Calculated properties

1. 1T-TiSe2: r2SCAN+rVV10 volume 22 Å³ per atom; vs lab value: volume = 21.60 Å³/atom (diffraction)
2. Bi2AgAu2Ni3 (Amm2): PET-OMat-S (machine-learned potential) (remark: without LO-TO splitting) highest zone-center phonon 198 cm⁻¹
3. Pb3O4 (Pbam), (001) biaxial strain, ε = +0.5%: optB88-vdW hole mass (harmonic mean over directions) 0.784 m_e
4. Zn4CdSSe4 (I-4m2): PET-OMat-S (machine-learned potential) lowest optical phonon at the zone centre (negative if imaginary) 42.00 cm⁻¹